formula	space group	system	theory	cell volume per atom [Å^3/atom]	lab value
CuAlCl4	P-42c	-	GGA-PBE	25.9	CuAlCl4 (Pna21): volume = 25.06 Å³/atom (293 K, diffraction)
cubic Ba2CaWO6	Fm-3m	+0.8% equibiaxial strain in (001)	PET-MAD-S 1.6 (machine-learned potential)	15.0	unstrained Ba2CaWO6 (I4/m): volume = 14.81 Å³/atom (diffraction)